DFT results

SrAgTeF (space group P4/nmm) / r²SCAN / ρ_calc 6.24 g cm⁻³ / ΔE vs. competing phases -16 meV atom⁻¹ / E_coh 4.11 eV atom⁻¹
MoNi₉Ga₂ (space group P4/mmm) / r²SCAN / modulus of elasticity in shear 98 GPa / Young's modulus (Y) 255 GPa
o-ErMnO₃ / r²SCAN (remark: 4f moments left out) / largest local moment 3.23 Bohr magnetons / saturation magnetization 0.00 T / lowest energy among non-FM spin configurations, referenced to FM -6 meV per magnetic atom
stannite Ag₂CdGeSe₄ (space group I4̄2m) / r²SCAN / average volume per atom 26.4 Å³ per atom
alpha-MnAs (202̄1) (space group P6₃/mmc) / r²SCAN / specific surface energy 1.19 J/m²
orthorhombic MgSiN2 (space group Pna21), (110) surface / r²SCAN / specific surface energy 2.15 J/m²
defect chalcopyrite ZnGa₂Te₄ / AFQMC on the volume (with the RPA's size correction) / volume from auxiliary-field quantum Monte Carlo 30.14 Å³ per atom / ΔV/V (AFQMC − DFT) 0.2 % / AFQMC bulk modulus 38 GPa; vs measured: ZnGa2Te4 (alloy, I-42m): bulk modulus 39.8 GPa (295 K, diamond-anvil X-ray diffraction to 12.1 GPa)
cubic GeSe / r²SCAN / ΔEf -0.14 eV atom⁻¹; vs measured: GeSe (Pnma): formation enthalpy -50.3 kJ/mol (298.15 K, fluorine combustion calorimetry)
PbNbF₆ (space group C2/m) / HSE06 / theoretical band gap 2.14 eV
ZnSeO₄ (space group F4̄3m) / HSE06 / theoretical direct gap Eg^dir 4.86 eV
TiRu₃Be₈ (space group P3m1), compare: mixture / LDA / theoretical LDA band gap 0.00 eV
Rb₃AuPb₄ (space group Pmmn) / r²SCAN / ΔEf -0.37 eV atom⁻¹
rock-salt ZnO / r²SCAN / average volume per atom 9.7 Å³ per atom; vs measured: ZnO (P63mc): volume 11.80 Å³/atom (diffraction)
TiNb₂C₂ (space group R3̄m) / r²SCAN / bulk modulus B 236 GPa
LaNiIO₆ (space group P312) / r²SCAN / average volume per atom 13.4 Å³ per atom
Ga2GeTe (space group I-42d) / PBEsol / ΔEf -0.16 eV atom⁻¹
LiMgPO₄ (space group Cmcm) / r²SCAN / ΔEf -2.76 eV atom⁻¹
P (2 2 1̄) (space group C2/m) / r2SCAN+D4 / specific surface energy 0.14 J/m²
MgHgTe2 (space group R3m) / HSE06 / theoretical direct gap Eg^dir 1.03 eV
orthorhombic YF3 (space group Pnma) / r²SCAN / average volume per atom 12.0 Å³ per atom; vs measured: volume 11.96 Å³/atom (diffraction)
Hf₅AgBi₃ (space group P6₃/mcm) / r²SCAN / net magnetization 0.00 μB per atom
alpha-Al₂O₃ / HSE06 / theoretical band gap 8.10 eV; vs measured: band gap 8.7 eV (hR10, ceramic, >99% purity)
Ba2CuTeO6 (space group I4/mmm) / r2SCANh / largest local moment 0.74 Bohr magnetons / saturation magnetization 0.00 T / lowest energy among non-FM spin configurations, referenced to FM -22 meV per magnetic atom
Fe2Co3Ga (space group P-3m1), (11-21) surface / r²SCAN / specific surface energy 2.59 J/m²